Simulation summary

Compound	Symmetry	System	Theory	Result	expt.
monoclinic SnSi3O8	No. 5	In_{Si} (site 2 of 2), 1-in-6 replacement	GGA-PBEsol	unit-cell edge length a 7.435 Å; b lattice parameter 7.382 Å; unit-cell parameter c 7.328 Å; avg. dopant–NN distance (4 neighbors) 2.013 Å; relative change in volume per atom 7.281 %	-
trigonal Hf3Ru3BiAs2	No. 143	-	GGA-PBEsol	unit-cell edge length a 6.719 Å; unit-cell parameter c 3.932 Å; mass density 12.93 g/cm³; mean nearest-neighbour distance 2.608 Å; average distance between As and its 9 nearest neighbours 2.628 Å	-
B2 FeCo	No. 221	-	GGA-PBEsol	unit-cell edge length a 2.799 Å	a = 2.855 Å (CsCl type (B2))
tetragonal Sr2Cu3O4Br2	No. 139	N_{O}, 25% N doping	GGA-PBEsol	unit-cell edge length a 5.423 Å; unit-cell parameter c 13.51 Å; avg. dopant–NN distance (3 neighbors) 1.843 Å; relative change in volume per atom 0.761 %	-
monoclinic In2Ga2NAs3	No. 6	Sn_{Ga} (next to 2 N), 25% Sn doping	GGA-PBEsol	unit-cell edge length a 6.540 Å; b lattice parameter 3.998 Å; unit-cell parameter c 6.904 Å; avg. dopant–NN distance (2 neighbors) 2.426 Å; relative change in volume per atom 3.716 %	-
TiMoS4	P-6m2	Cl substituting for S (next to 3 Mo), 25% Cl	r2SCAN+D3(BJ)	unit-cell edge length a 3.243 Å; unit-cell parameter c 12.28 Å; avg. dopant–NN distance (3 neighbors) 2.559 Å; relative change in volume per atom 1.162 %	-
monoclinic In3Ga3P2Sb4	No. 3	Sn_{In} (next to 4 Sb), 1-in-6 replacement	GGA-PBE	unit-cell edge length a 6.259 Å; b lattice parameter 6.284 Å; unit-cell parameter c 9.714 Å; avg. dopant–NN distance (4 neighbors) 2.846 Å; relative change in volume per atom 0.848 %	-
tetragonal CrN	No. 139	-	GGA-PBEsol	unit-cell edge length a 2.884 Å; unit-cell parameter c 4.059 Å	-
monoclinic Si3C2Ge	No. 5	-	GGA-PBE	unit-cell edge length a 10.73 Å; b lattice parameter 4.771 Å; unit-cell parameter c 6.796 Å	-
rock-salt SnTe	Fm-3m	Pb substituting for Sn, 1 in 16	r²SCAN	unit-cell edge length a 6.381 Å; avg. dopant–NN distance (6 neighbors) 3.228 Å; relative change in volume per atom 0.513 %	-
Hg4Te3Se	P-43m	Zn substituting for Hg, 1 in 16	GGA-PBE	unit-cell edge length a 6.530 Å; avg. dopant–NN distance (4 neighbors) 2.663 Å; relative change in volume per atom -1.484 %	-
half-Heusler YPtBi	-	-	GGA-PBEsol	unit-cell edge length a 6.650 Å; mass density 11.13 g/cm³; mean nearest-neighbour distance 2.880 Å; average distance between Y and its 4 nearest neighbours 2.880 Å	a = 6.652 Å (single crystal, 250 K, single-crystal X-ray diffraction)